DFT results

## Sn2Se3Te (space group R3m)
r2SCAN+rVV10 results
volume: 26.5 Å³/atom

## PdAg2Se (space group Cmcm)
PBEsol results
volume: 17.6 Å³/atom

## ilmenite-type CdSnO3, +2% uniaxial strain along [11-20]
LDA results
volume: 12.8 Å³/atom

## wurtzite-stannite Cu2HgGeS4, at 8 GPa
r2SCAN results
volume: 18.3 Å³/atom
measured: Cu2HgGeS4 (I-42m) at ambient pressure: volume 19.84 Å³/atom (diffraction)

## hexagonal BaSrO2 (space group P-6m2), +2% uniaxial strain along [11-20]
rigid-ion Morse (force field) results
volume: 19.1 Å³/atom

## monoclinic CH5NO2 (space group Pc), at 4 GPa
BEEF-vdW results
volume: 7.9 Å³/atom

## orthorhombic TaV2Si6 (space group C222), +1.5% biaxial strain in the (001) plane
PET-MAD-S 1.6 (machine-learned potential) results
volume: 13.4 Å³/atom

## monoclinic Sn4Si7C (space group Pm), -1% biaxial strain in the (010) plane
PBEsol results
volume: 21.8 Å³/atom

## Pd3Te2 (space group Cmcm)
PBEsol results
volume: 19.2 Å³/atom

## trigonal VTi2Si2C5 (space group P3m1)
MACE-MPA-0 (machine-learned potential) results
volume: 11.7 Å³/atom

## orthorhombic MgZnTe2 (space group Pmn21), +1% uniaxial strain along [100]
r2SCAN results
volume: 31.2 Å³/atom

## monoclinic Li3AuZn (space group C2/c)
PBEsol results
volume: 14.6 Å³/atom

## trigonal MoSn2S6 (space group P-31m)
rev-vdW-DF2 results
volume: 21.7 Å³/atom

## trigonal AuAgPd6In4 (space group P3m1)
r2SCAN results
volume: 17.2 Å³/atom

## MgScIr4 (space group F-43m)
HSE06 results
volume: 16.3 Å³/atom

## Fe4Co2PdNi3 (space group Amm2)
PBEsol results
volume: 11.2 Å³/atom

## tetragonal MoPd7 (space group I4/mmm), -2.25% biaxial strain in the (100) plane
HSE06 results
volume: 14.6 Å³/atom

## monoclinic C34H22S4 (space group C2/m), at 1.5 GPa
r2SCAN+D3(BJ) results
volume: 9.8 Å³/atom
measured: C34H22S4 (C2/m) at ambient pressure: volume 11.16 Å³/atom (150 K, diffraction)

## rhombohedral LiLaTe2 (space group R-3m)
HSE06 results
volume: 31.5 Å³/atom

## tetragonal LaAu2Hg2 (space group I4/mmm)
PBEsol results
volume: 23.1 Å³/atom

## IrGe (space group F-43m)
r2SCAN results
volume: 20.6 Å³/atom
measured: IrGe (Pnma): volume 15.37 Å³/atom (diffraction)

## SrCo2O3 (space group Cmmm)
rigid-ion Morse (force field) results
remark: doubtful: it relaxed to a cell whose proportions differ from the given one's by over 8%
volume: 13.9 Å³/atom

## rhombohedral Mg3HgZn3O7 (space group R3m)
r2SCAN results
volume: 12.5 Å³/atom

## tetragonal PtRhNiAl3 (space group P4mm)
PET-OMAD-S (machine-learned potential) results
volume: 13.1 Å³/atom

## cubic Cr3Pd (space group Pm-3n)
PBEsol results
volume: 12.2 Å³/atom

## tetragonal CoAg2AuIn2 (space group P-4m2)
MACE-MPA-0 (machine-learned potential) results
volume: 19.3 Å³/atom

## rhombohedral Sb2Se2Te (space group R-3m)
MACE-MPA-0+D3(BJ) (machine-learned potential) results
volume: 27.9 Å³/atom
measured: Sb2Se2Te (R3m): volume 28.79 Å³/atom (diffraction)

## orthorhombic PdNi3B2 (space group Fmm2), -2% uniaxial strain along [100]
PBEsol results
volume: 9.2 Å³/atom

## trigonal AgLi2LaBi2 (space group P-3m1)
optB86b-vdW results
volume: 24.0 Å³/atom

## monoclinic In2Ga3As5 (space group Cm)
PET-OMat-S (machine-learned potential) results
volume: 26.1 Å³/atom

## Au2SnSb2 (space group R-3m), +1.5% biaxial strain in the (0001) plane
r2SCAN results
volume: 24.3 Å³/atom

## orthorhombic Ta2PtSi2 (space group Immm)
PET-OMat-S (machine-learned potential) results
volume: 15.4 Å³/atom